Computed values

compound  symmetry  case  experimental value  theory  remark  result
Ga2MoHf3  P2/m  -  -  SevenNet-0 (machine-learned potential)  doubtful: it relaxed to a cell whose proportions differ from the given one's by over 8%  mean atomic volume 18.4 Å³ per atom
LaHBr2  R3m  -  -  rVV10  -  harmonic mean of the directional hole effective masses 2.906 m0; arithmetic mean of the Voigt and Reuss shear moduli 15.91 GPa; VRH Young's modulus 40.03 GPa; elastic modulus C11 80.44 GPa; elastic modulus C12 20.88 GPa
Cd3MgS3Te  Pmn2_1  -  -  hybrid DFT (HSE06)  without LO-TO splitting  ω_max(Γ) 335 1/cm
Ag3Ga  P-6m2  constrained to the AuAg3 lattice  -  MS-PBEl  -  N(E) within ~0.2 eV of EF 0.225 states/eV per atom
Lu2IClBr4  P1  -  -  rVV10  -  bulk modulus B 14 GPa
Mg2SiGeO6  C2/m  -  -  DFT (LDA)  -  theoretical band-gap energy 3.73 eV
zinc-blende mercury(II) telluride  -  -  HgTe (zinc blende, F-43m): highest zone-centre phonon 116 cm⁻¹ (film, 1.5 K, resonant Raman scattering)  DFT (PBEsol)  without LO-TO splitting  ω_max(Γ) 109 1/cm
Ni2NbTa  P4/mmm  -  -  DFT (PBEsol)  -  mean atomic volume 13.8 Å³ per atom
Al5Co4Nb  P4/mmm  -  -  BEEF-vdW  without LO-TO splitting  ω_max(Γ) 394 1/cm
Zr2Ta2CoIrSi4  C222  -  -  DFT (PBEsol)  -  mass density 9.484 g/cm^3; average distance from each atom to its closest neighbor 2.476 Å; cell parameter a 5.438 Å; lattice constant b 10.78 Å; unit cell dimension c 5.421 Å; Co–neighbour distance averaged over the 8 closest atoms 2.549 Å
ZrHfGe2As2  P4mm  -  -  vdW-DF-cx  -  mean atomic volume 18.5 Å³ per atom
Mo3TaTi2  P3m1  -  -  MACE-MPA-0 (machine-learned potential)  -  arithmetic mean of the Voigt and Reuss shear moduli 57.40 GPa; VRH Young's modulus 156.9 GPa; elastic modulus C11 276.8 GPa; elastic modulus C12 161.5 GPa; elastic modulus C13 165.1 GPa; elastic modulus C33 237.9 GPa
V2Ba2Se2OF2  I4/mmm  uniaxial [100] strain of -1.5%  -  hybrid DFT (HSE06)  not the ground state  net magnetic moment μ 0.67 Bohr magnetons per atom
Zn2Be2Se3S  Cm  -  -  PET-MAD-S 1.6+D3(BJ) (machine-learned potential)  -  mean atomic volume 18.7 Å³ per atom
Na3Au2I  P4/mmm  -  -  vdW-DF3-opt1  -  ΔHf -0.56 eV/atom
SrPb2S3  P-3m1  constrained to the Ba2SrS3 lattice  -  B1WC  -  theoretical band-gap energy 1.96 eV
magnesium germanium nitride  R-3m  -  -  PET-OMAD-S (machine-learned potential)  without LO-TO splitting  ω_max(Γ) 675 1/cm
NiRh2CoLa2  C2/m  uniaxial [010] strain of +1.6%  -  hybrid DFT (HSE06)  -  N(E) within ~0.2 eV of EF 0.518 states/eV per atom; energy relative to the unstrained structure 1.184 meV/atom; σ (uniaxial, tension positive) 1.390 GPa
ScKTe2  R-3m  -  -  DFT (r2SCAN)  without LO-TO splitting  ω_max(Γ) 239 1/cm
PbZn5  R32  -  -  DFT (PBEsol)  -  lowest ω_opt(Γ) (< 0 if imaginary) 22.67 1/cm
BiCa2K2As  P4mm  (001) plane strained biaxially by +1.5%, remaining dimensions unchanged  -  r2SCAN+D3(BJ)-ATM  -  theoretical Eg^dir 1.490 eV
Sn4C5  I4/m  -  -  DFT (r2SCAN)  -  mean atomic volume 14.4 Å³ per atom
Ru2MoW3  Cmmm  -  -  BEEF-vdW  -  N(E) within ~0.2 eV of EF 0.850 states/eV per atom
Bi6La3SbAs2  C2/m  -1% (010) biaxial strain  -  DFT (r2SCAN)  -  distance from arsenic to the furthest atom in its first coordination sphere 3.597 Å; out-of-plane strain ε⊥ for the (010) orientation 0.661 %